{"formula": "SnGe2S6", "sg": "Fdd2, no. 43", "xc": "HSE06 hybrid DFT", "calculated band gap Eg [eV]": 3.45}
{"formula": "CaS2O6", "sg": "R3, no. 146", "xc": "DD-r²SCANH+SOC", "calculated band gap Eg [eV]": 9.81}
{"formula": "C54 TiSi2", "sg": "Fddd, no. 70", "case": "+2.4% axial strain along [100] at fixed cross-section", "xc": "HSEsol", "calculated band gap Eg [eV]": 0.00, "observed": "unstrained TiSi2 (Fddd): band gap = 0 eV (a metal, no gap)"}
{"formula": "NaIrSSe", "sg": "R3m, no. 160", "xc": "r2SCAN meta-GGA", "calculated band gap Eg [eV]": 0.62}
{"formula": "Sn5C4Ge", "sg": "I-4m2, no. 119", "xc": "HSE06 hybrid DFT", "calculated band gap Eg [eV]": 0.00}
{"formula": "Ag2InGaTe4", "sg": "I-4, no. 82", "case": "at a pressure of 8 GPa", "xc": "MS0", "calculated band gap Eg [eV]": 0.75, "observed": "AgGa0.5In0.5Te2 (alloy, I-42d): band gap = 1.16 eV (film, 295 K, optical absorption edge)"}
{"formula": "Sc2Cu2Zn", "sg": "Immm, no. 71", "xc": "r2SCAN meta-GGA", "calculated band gap Eg [eV]": 0.00}
{"formula": "Hf2TiSiC4", "sg": "P3m1, no. 156", "xc": "DD-RSH-CAM", "calculated band gap Eg [eV]": 1.50}
{"formula": "InGa3Te2S2", "sg": "P3m1, no. 156", "case": "+1.12% shear deformation between [1-100] and [11-20]", "xc": "HSE12s", "calculated band gap Eg [eV]": 0.60}
{"formula": "Li2Sr2PSb", "sg": "P-6m2", "xc": "DD-r²SCANH", "calculated band gap Eg [eV]": 1.82}
{"formula": "CaMg2Se3", "sg": "Immm", "case": "on the lattice of CaMg2S3", "xc": "TASK", "calculated band gap Eg [eV]": 3.52}
{"formula": "InAu2Sb", "sg": "Pm, no. 6", "case": "+1.5% axial strain along [010] at fixed cross-section", "xc": "r2SCAN meta-GGA", "calculated band gap Eg [eV]": 0.00}
{"formula": "Si4GeSn3", "sg": "P2", "xc": "HSE06 hybrid DFT", "remark": "doubtful", "calculated band gap Eg [eV]": 0.28}
{"formula": "Al2AsSb", "sg": "R3m, no. 160", "case": "+3% axial strain along [0001] at fixed cross-section", "xc": "HSE06 hybrid DFT", "calculated band gap Eg [eV]": 0.98}
{"formula": "CaRh2GaSi", "sg": "I4mm", "xc": "DFT (PBEsol)", "calculated band gap Eg [eV]": 0.00}
{"formula": "Rb6Au4BrCl", "sg": "I4/mmm, no. 139", "xc": "PBEsol+D3(BJ)", "calculated band gap Eg [eV]": 0.63}
{"formula": "NaYOsH6", "sg": "F-43m, no. 216", "xc": "DD-RSH-CAM", "calculated band gap Eg [eV]": 5.00}
{"formula": "Mg2CdBN3", "sg": "P63/mmc", "xc": "HSE06 hybrid DFT", "calculated band gap Eg [eV]": 0.73}
{"formula": "Rb2NaInI4", "sg": "P2/m, no. 10", "case": "biaxially strained by -0.75% in the (100) plane", "xc": "PBE0", "calculated band gap Eg [eV]": 4.13}
{"formula": "BaMgPt2In", "sg": "I-4m2, no. 119", "xc": "HSE06 hybrid DFT", "calculated band gap Eg [eV]": 0.00}
{"formula": "Pt10PbGe", "sg": "P-1, no. 2", "xc": "HSE06 hybrid DFT", "calculated band gap Eg [eV]": 0.00}
{"formula": "Mo3PtSe8", "sg": "R-3, no. 148", "xc": "HSE06 hybrid DFT", "calculated band gap Eg [eV]": 0.00}
{"formula": "Al4TeS3", "sg": "Cm, no. 8", "xc": "HSE06+D3(BJ)", "calculated band gap Eg [eV]": 1.82}
{"formula": "LiNbPtHg", "sg": "F-43m, no. 216", "xc": "HSE06 hybrid DFT", "calculated band gap Eg [eV]": 1.09}
{"formula": "pyrite-type GeN2", "sg": "Pa-3", "xc": "HSE06 hybrid DFT", "calculated band gap Eg [eV]": 3.96}
{"formula": "ReCrB2", "sg": "Amm2", "xc": "HSEsol", "calculated band gap Eg [eV]": 0.00}
{"formula": "Zr2N2S", "sg": "I4/mmm, no. 139", "xc": "r2SCAN meta-GGA", "calculated band gap Eg [eV]": 1.55, "observed": "Zr2N2S (P63/mmc): optical gap = 2.9 eV (film, nanostructure, 99 nm, ellipsometry)"}
{"formula": "Y3Sc3RhSi2", "sg": "P-62m, no. 189", "xc": "HSE12", "calculated band gap Eg [eV]": 0.00}
{"formula": "Mo3Al5", "sg": "Fmm2, no. 42", "xc": "HSEsol", "calculated band gap Eg [eV]": 0.00}
{"formula": "SrCuSn", "sg": "P6_3/mmc, no. 194", "xc": "HSE06 hybrid DFT", "calculated band gap Eg [eV]": 0.00}
{"formula": "Al3Pt", "sg": "Pm-3m, no. 221", "xc": "HSE06 hybrid DFT", "calculated band gap Eg [eV]": 0.00}
{"formula": "Ba2PtO4", "sg": "Cmmm, no. 65", "xc": "HSE06 hybrid DFT", "calculated band gap Eg [eV]": 1.98}